HSE06 run on orthorhombic Ag2SrGeS4 (Pmn2_1), +1.5% biaxial strain in the (100) plane finished: cell volume per atom = 25.0 Å3/atom
BLYP run on B2 CoGa (Pm-3m) finished: cell volume per atom = 12.5 Å3/atom; vs experimental value: volume = 11.92 Å³/atom (diffraction)
PBEsol run on monoclinic SnCuAgTe3 (P2_1/m) finished: cell volume per atom = 25.2 Å3/atom
r2SCAN run on rhombohedral Zr3HfY4O14 (R-3m), -1.5% biaxial strain in the (0001) plane finished: cell volume per atom = 12.8 Å3/atom
PBEsol run on LaNi4Pb (Cmmm) finished: cell volume per atom = 16.0 Å3/atom
r2SCAN run on monoclinic Sc2O3, at 3 GPa finished: cell volume per atom = 10.9 Å3/atom; vs experimental value: Sc2O3 (Ia-3) at ambient pressure: volume = 11.80 Å³/atom (diffraction)
SevenNet-l3i5 (machine-learned potential) run on triclinic Ta2La4O11 (P-1) finished: cell volume per atom = 14.8 Å3/atom
r2SCAN run on UGa2 (P6/mmm) (remark: doubtful: the cell's symmetry or starting geometry may have kept it from a lower structure) finished: cell volume per atom = 19.0 Å3/atom; vs experimental value: volume = 20.52 Å³/atom (diffraction)